DFT results

crystal & space group & system & theory & remark & result & lab value \\
\hline
W5Ge3 & I4/mcm & (101) surface & DFT (r2SCAN) & - & workfunction 4.57 eV & - \\
YB (yttrium boride) & R-3m & - & r²SCAN+rVV10 & - & K0 84 GPa & - \\
Na2CuTaSe4 & P-42m & - & DFT (r2SCAN) & - & static dielectric constant for point-charge screening 4.1 & - \\
TlHo3Te2 & Immm & (103) surface & RPBE & - & DFT-RPBE adsorption energy Ead of molecularly adsorbed H2 -0.11 eV & - \\
Co2FeAl & Fm-3m & (210) surface & RPBE & - & specific surface energy 2.37 J m⁻² & - \\
Ba7SrTi8O24 (barium strontium titanium oxide) & I4mm & - & hybrid DFT (HSE06) & - & HSE06 minimum same-k energy spacing from the lowest conduction band to the next near the conduction band minimum (up to 5 eV) 0.01 eV & - \\
Ba2SrTeO6 & R-3 & - & TASK & - & calculated bandgap energy 5.09 eV & - \\
Ba2CaP2 & P21/c & - & r²SCAN+rVV10 & - & density 3.78 g/cm³; energy above the convex hull of competing phases 0 meV atom⁻¹; E_coh 4.06 eV/atom & - \\
orthorhombic perovskite LaGaO3 & - & - & hybrid DFT (HSE06) & - & high-frequency dielectric constant 4.35; min ω_opt(Γ) 77 cm-1; highest zone-centre phonon wavenumber with the longitudinal-optical (LO) correction 709 cm-1 & - \\
Hf2AuAl3 intermetallic & R-3m & (01-15) slab & DFT (r2SCAN) & - & workfunction 4.12 eV & - \\
CsSbSe2 & P2_1/c & - & the study of doping limits (r²SCAN, against HSE06's band edges) & - & n-type doping limit below the conduction band minimum 0.31 eV & - \\
La3PtSi3 (lanthanum platinum silicide) & Imm2 & - & r²SCAN+rVV10 & - & elongation of the Wulff shape 1.1; flatness of the Wulff polyhedron 1.34; surface area fraction of the dominant form on the equilibrium crystal shape 54 %; weighted surface energy of the Wulff shape 1.01 J m⁻²; nanoparticle formation energy (size 5 nm) -0.759 eV/atom; sphericity of the Wulff shape 0.88 & - \\
Ba6Hf5S16 (barium hafnium sulfide) & I4/mmm & - & r²SCAN+rVV10 & - & atomic volume 25.3 Å3/atom & - \\
YAl3N4 & Cm & - & DFT (r2SCAN) & - & separation ΔE between the top valence band and the next lower band at the hole band edge 0.35 eV; closest approach in energy of the top valence band to the next lower band around the VBM 0.23 eV; splitting between the spin-up and spin-down valence band maxima 0.00 eV & - \\
FeCo4 intermetallic & I4/m & - & DFT (r2SCAN) & 71% if the elements aren't told apart & surface area fraction of the dominant form on the equilibrium crystal shape 47 % & - \\
InGa3O6 (indium gallium oxide) & P-1 & point defect V(O) & r²SCAN, against HSE06's band edges & - & EC − ED of the O vacancy 1.20 eV; deepest defect transition level, from the nearer of the VBM and CBM 1.20 eV & - \\
YSeS & Immm & - & DFT (r2SCAN) & - & atomic volume 24.0 Å3/atom & - \\
Nb8Mo7SbO32 & Fmmm & - & r²SCAN+U & the magnetic order is undecided & net magnetic moment μ 0.06 Bohr magnetons per atom & - \\
Gd5MgAl4 intermetallic & P4/mmm & - & DFT (r2SCAN) & - & ΔHf -0.34 eV/atom & - \\
CdZnGe2As4 & I-4 & (103) surface & DFT (r2SCAN) & - & specific surface energy 0.69 J m⁻² & - \\
Hf5Zr2N2 & C2/m & (20-3) surface & DFT (PBEsol) & - & workfunction 3.66 eV & - \\
CuAlSi2O6 & C2/c & - & DFT (r2SCAN) & - & atomic volume 10.0 Å3/atom & - \\
Hf2CuN & Cmcm & (150) surface & DFT (r2SCAN) & - & workfunction 3.45 eV & - \\
InTaO4 (indium tantalum oxide) & C2/m & - & DFT (r2SCAN) & - & atomic volume 14.2 Å3/atom & InTaO4 (P2/c): volume = 11.98 Å³/atom (diffraction) \\
Sc23WSe24S24 & P1 & - & DFT (r2SCAN) & - & atomic volume 21.2 Å3/atom & - \\
spinel ZnGa2O4 & - & - & r²SCAN+rVV10 & - & ΔHf -2.06 eV/atom & - \\
TiMnIr2 intermetallic & P4/mmm & - & DFT (r2SCAN) & - & average formation energy E_f for a vacancy set 2.21 eV & - \\
Sc4Zr2Co2N & C2/m & - & DFT (r2SCAN) & - & atomic volume 17.8 Å3/atom & - \\
Bi(N3)3 & P-1 & (0 1 0) slab, against: Si & band alignment in DD-RSH-CAM (as a correction to r²SCAN+rVV10) & - & barrier for electrons from silicon by DD-RSH-CAM 0.28 eV; barrier for holes from silicon by DD-RSH-CAM 2.39 eV; limiting barrier from silicon by DD-RSH-CAM 0.28 eV & - \\
NiAs-type PtBi & - & - & DFT (r2SCAN) & - & density 14.57 g/cm³; energy above the convex hull of competing phases -55 meV atom⁻¹; E_coh 4.24 eV/atom; DOS at EF 0.44 per eV per atom & - \\
Ta2Al4C5 (tantalum aluminum carbide) & R-3m & - & DFT (PBEsol) & - & K0 219 GPa & - \\
sulvanite-type Cu3TaS4 & - & - & r²SCAN+rVV10 & - & atomic volume 20.2 Å3/atom & - \\